First-principles data

We ran r²SCAN+rVV10 on MgSO₄·H₂O (C2/c, #15) and found that its theoretical lowest direct bandgap is 6.47 eV.

When Cs₂CuAuO₂ (cesium copper gold oxide) (Imm2, #44) is calculated with HSE06+D3, the theoretical lowest direct bandgap is 2.36 eV and the mass density is 6.33 g/cc.

We ran hybrid DFT (HSE06) on NaCaSb (F-43m) and found that its theoretical lowest direct bandgap is 2.47 eV.

When Na₂FeO₄ (sodium iron oxide) (Cmcm, #63) is calculated with r²SCANh, the theoretical lowest direct bandgap is 2.88 eV and the mass density is 2.96 g/cc.

We ran hybrid DFT (HSE06) on brannerite-type CdV₂O₆ and found that its theoretical lowest direct bandgap is 3.75 eV.

We ran hybrid DFT (HSE06) on Br1 Cu2 Ga1 Se2 (I-4m2, #119) and found that its theoretical lowest direct bandgap is 1.21 eV.

We ran rev-vdW-DF2 on LiTl₃Cl₆ (lithium thallium chloride) (Fm-3m, #225) and found that its theoretical lowest direct bandgap is 1.52 eV.

We ran hybrid DFT (HSE06) on Pb₂Hg₃CrO₈ (lead mercury chromium oxide) (P2₁/c, #14) and found that its theoretical lowest direct bandgap is 2.73 eV.

When F8 O2 Te2 (P-1, #2) is calculated with r²SCAN+D4, the theoretical lowest direct bandgap is 4.20 eV.

We ran hybrid DFT (HSE06) on CsSbF6 (R-3) and found that its theoretical lowest direct bandgap is 8.00 eV.

We ran hybrid DFT (HSE06) on I6 La6 O5 (Pmm2, #25) and found that its theoretical lowest direct bandgap is 1.64 eV.

In experiments on Na3PS4 (P-421c), the band gap is 4.05 eV (powder, UV-vis diffuse reflectance). When Na3PS4 (I-43m) is calculated with hybrid DFT (HSE06), the theoretical lowest direct bandgap is 3.39 eV.

When TlZnVO4 (R3) is calculated with hybrid DFT (HSE06), the theoretical lowest direct bandgap is 4.61 eV.

We ran hybrid DFT (HSE06) on Br1 Cs2 N3 (P4/mmm, #123) and found that its theoretical lowest direct bandgap is 5.17 eV.

When Mg₃GaN₃ (magnesium gallium nitride) (P2/m, #10) is calculated with DFT (r2SCAN), the theoretical lowest direct bandgap is 2.02 eV.

We ran hybrid DFT (HSE06) on NaLaS₄ (sodium lanthanum sulfide) (I422, #97) and found that its theoretical lowest direct bandgap is 2.81 eV.

In the lab, K2Pb2O3 (I213) shows a density of 5.98 g/cm³ (cubic). When K2Pb2O3 (I213) is calculated with hybrid DFT (HSE06), the theoretical lowest direct bandgap is 2.50 eV, the mass density is 5.80 g/cc and the decomposition energy ΔEd (compound minus competing phases) is -54 meV atom⁻¹.

When RbLiBr₂ (rubidium lithium bromide) (Cmcm, #63) is calculated with hybrid DFT (HSE06), the theoretical lowest direct bandgap is 5.58 eV.

We ran DFT (PBE) on CsLiF₂ (cesium lithium fluoride) (C2/c, #15) and found that its theoretical lowest direct bandgap is 6.32 eV.

When Br1 Cd4 Cs1 S4 (P3m1, #156) is calculated with hybrid DFT (HSE06), the theoretical lowest direct bandgap is 2.37 eV, the mass density is 4.60 g/cc and the decomposition energy ΔEd (compound minus competing phases) is 81 meV atom⁻¹.

We ran hybrid DFT (HSE06) on Ir1 P1 Te1 (P2₁3, #198) and found that its theoretical lowest direct bandgap is 2.23 eV.

When NaLuSe₂ (sodium lutetium selenide) (R-3m, #166) is calculated with hybrid DFT (HSE06), the theoretical lowest direct bandgap is 3.94 eV, the mass density is 5.95 g/cc and the decomposition energy ΔEd (compound minus competing phases) is -140 meV atom⁻¹.

We ran hybrid DFT (HSE06) on B2 Ba1 F8 (C2/m, #12) and found that its theoretical lowest direct bandgap is 10.77 eV.

When Cs₂MgF₄ (cesium magnesium fluoride) (I4/mmm, #139) is calculated with hybrid DFT (HSE06), the theoretical lowest direct bandgap is 8.38 eV, the mass density is 4.59 g/cc and the decomposition energy ΔEd (compound minus competing phases) is 5 meV atom⁻¹.

When Cs₂RbAuGe₄ (cesium rubidium gold germanide) (Pmmn, #59) is calculated with r²SCAN+rVV10, the theoretical lowest direct bandgap is 1.11 eV.

When B1 Gd1 O3 (Pnma, #62) is calculated with r²SCAN+rVV10, the theoretical lowest direct bandgap is 4.45 eV.

When Ag1 As5 Si3 Zn1 (P1, #1) is calculated with hybrid DFT (HSE06), the theoretical lowest direct bandgap is 1.40 eV.

When K2Si2O5 (Cccm) is calculated with hybrid DFT (HSE06), the theoretical lowest direct bandgap is 6.05 eV.

When NiMo₂O₆ (nickel molybdenum oxide) (P2₁2₁2, #18) is calculated with hybrid DFT (HSE06), the theoretical lowest direct bandgap is 1.92 eV and the mass density is 5.95 g/cc.

We ran hybrid DFT (HSE06) on F1 Lu1 O1 (P2₁/m, #11) and found that its theoretical lowest direct bandgap is 6.34 eV, its mass density is 8.60 g/cc and its decomposition energy ΔEd (compound minus competing phases) is 24 meV atom⁻¹.

We ran hybrid DFT (HSE06) on Al1 Ge1 S1 (R-3m, #166) and found that its theoretical lowest direct bandgap is 1.04 eV.

We ran hybrid DFT (HSE06) on KAg2PS4 (I-42m) and found that its theoretical lowest direct bandgap is 3.06 eV, its mass density is 3.70 g/cc and its decomposition energy ΔEd (compound minus competing phases) is -19 meV atom⁻¹.